First-principles data

According to DFT-HSE06, triclinic V<sub>2</sub>Mo<sub>4</sub>O<sub>17</sub> in No. 2 has a computed minimum direct band gap of 2.65 eV. According to DFT-HSE06, cubic Hg<sub>2</sub>Ta<sub>2</sub>O<sub>7</sub> in No. 227 has a computed minimum direct band gap of 2.68 eV, a mass density of 10.12 g cm⁻³ and a formation energy ΔE<sub>cp</sub> relative to the most competing phases of -16 meV per atom. According to DFT-HSE06, monoclinic RbGaSe<sub>3</sub> in No. 12 has a computed minimum direct band gap of 2.32 eV. According to DFT-HSE06, monoclinic aluminum(III) oxide in No. 14 has a computed minimum direct band gap of 6.35 eV. Experimentally, Al2O3 (sapphire, R-3c) has a band gap of 8.86 eV (perpendicular orientation). At the DFT-HSE06 level, Mg2OS in Pmmn shows a computed minimum direct band gap of 4.37 eV. At the DFT-HSE06 level, trigonal ordered Ge<sub>0.25</sub>Si<sub>0.75</sub> in No. 164 shows a computed minimum direct band gap of 0.97 eV and a computed band gap with SOC of 0.31 eV. According to DFT-HSE06, ZnBeF4 in I41/amd has a computed minimum direct band gap of 8.32 eV. According to DFT-HSE06, Li2Cu2SiTe3Se in Pnma has a computed minimum direct band gap of 1.90 eV. According to DFT-HSE06, rhombohedral PbMgO<sub>3</sub> in No. 148 has a computed minimum direct band gap of 2.62 eV. According to DFT-HSE06, orthorhombic silicon(IV) sulfide has a computed minimum direct band gap of 4.26 eV. According to DFT-HSE06, orthorhombic Cs<sub>2</sub>MgS<sub>2</sub> in No. 72 has a computed minimum direct band gap of 4.13 eV. At the DFT-HSE06 level, orthorhombic Cs<sub>3</sub>HI<sub>2</sub> in No. 38 shows a computed minimum direct band gap of 3.98 eV. According to r2SCAN+rVV10, In2AlAs3 in Cc has a computed minimum direct band gap of 0.94 eV. At the DFT-HSE06 level, monoclinic NaSrCu<sub>2</sub>ScTiS<sub>6</sub> in No. 4 shows a computed minimum direct band gap of 1.25 eV and a computed band gap with SOC of 1.12 eV. According to HSE06+D3, orthorhombic AgHgTeI in No. 51 has a computed minimum direct band gap of 2.36 eV, a computed band gap with SOC of 2.04 eV, a mass density of 7.21 g cm⁻³ and a formation energy ΔE<sub>cp</sub> relative to the most competing phases of 34 meV per atom. According to r2SCANh, monoclinic Ga<sub>2</sub>Ge<sub>2</sub>O<sub>7</sub> in No. 14 has a computed minimum direct band gap of 3.99 eV, a mass density of 5.11 g cm⁻³ and a formation energy ΔE<sub>cp</sub> relative to the most competing phases of 59 meV per atom. According to r2SCAN+U, CaFeMoSb2(PO4)6 in R3 has a computed minimum direct band gap of 1.49 eV and a computed band gap with SOC of 1.47 eV. At the DFT-HSE06 level, c-Zr3N4 in I-43d shows a computed minimum direct band gap of 1.56 eV. When it is measured, the band gap is 1.6 eV (cubic Th3P4 type, direct; spectroscopy combined with theory, soft X-ray spectroscopy). At the DFT-HSE06 level, orthorhombic SrNdGaO<sub>4</sub> in No. 62 (remark: 4f levels left out) shows a computed minimum direct band gap of 4.88 eV and a computed band gap with SOC of 4.87 eV. According to DFT-HSE06, tetragonal LaRhC<sub>2</sub> in No. 76 has a computed minimum direct band gap of 0.47 eV, a computed band gap with SOC of 0.20 eV, a mass density of 7.36 g cm⁻³ and a formation energy ΔE<sub>cp</sub> relative to the most competing phases of -7 meV per atom. At the DFT-HSE06 level, triclinic Bi<sub>2</sub>V<sub>2</sub>WMoO<sub>14</sub> in No. 2 shows a computed minimum direct band gap of 3.29 eV and a computed band gap with SOC of 3.04 eV. According to r2SCAN+rVV10, monoclinic CsCuSc<sub>2</sub>S<sub>4</sub> in No. 10 has a computed minimum direct band gap of 1.33 eV. At the DFT-HSE06 level, orthorhombic copper aluminum selenide in No. 26 shows a computed minimum direct band gap of 2.08 eV and a computed band gap with SOC of 2.05 eV. As measured, CuAlSe2 (I-42d) has a band gap of 2.67 eV (295 K). As measured, CuAlSe2 (chalcopyrite, I-42d) has a band gap of 2.67 eV (298 K). According to DFT-HSE06, trigonal Ba<sub>2</sub>SrMg<sub>2</sub>Cu<sub>2</sub>P<sub>4</sub> in No. 164 has a computed minimum direct band gap of 1.48 eV, a computed band gap with SOC of 0.79 eV, a mass density of 4.27 g cm⁻³ and a formation energy ΔE<sub>cp</sub> relative to the most competing phases of 8 meV per atom. According to DFT-HSE06, orthorhombic Sr<sub>2</sub>Au<sub>2</sub>O<sub>7</sub> in No. 74 has a computed minimum direct band gap of 1.17 eV. At the DFT-HSE06 level, monoclinic Zn<sub>2</sub>Ta<sub>2</sub>NF<sub>11</sub> in No. 15 shows a computed minimum direct band gap of 4.98 eV, a computed band gap with SOC of 4.90 eV, a mass density of 4.72 g cm⁻³ and a formation energy ΔE<sub>cp</sub> relative to the most competing phases of 34 meV per atom. According to DFT-HSE06, orthorhombic AgAl<sub>3</sub>P<sub>2</sub>S<sub>2</sub> in No. 26 has a computed minimum direct band gap of 3.06 eV. At the DFT-r2SCAN level, trigonal BaLuHO<sub>2</sub> in No. 154 shows a computed minimum direct band gap of 4.49 eV. At the DFT-HSE06 level, monoclinic Cu<sub>2</sub>ZnGeO<sub>4</sub> in No. 12 shows a computed minimum direct band gap of 2.37 eV and a computed band gap with SOC of 1.99 eV. According to DFT-HSE06, Ba2GaSbO6 in Fm-3m has a computed minimum direct band gap of 2.26 eV, a computed band gap with SOC of 2.26 eV, a mass density of 7.18 g cm⁻³ and a formation energy ΔE<sub>cp</sub> relative to the most competing phases of 26 meV per atom. At the DFT-HSE06 level, orthorhombic ordered In<sub>0.5</sub>Al<sub>0.5</sub>N in No. 26 shows a computed minimum direct band gap of 2.51 eV and a computed band gap with SOC of 2.51 eV. As measured, In0.5Al0.5N (alloy, wurtzite, P63mc) has an optical gap of 2.56 eV (film, sputtered on sapphire, degenerate n-type 10^20-10^21 cm-3, Burstein-Moss shifted). According to DFT-HSE06, orthorhombic Cs<sub>2</sub>NiO<sub>4</sub> in No. 62 has a computed minimum direct band gap of 2.60 eV.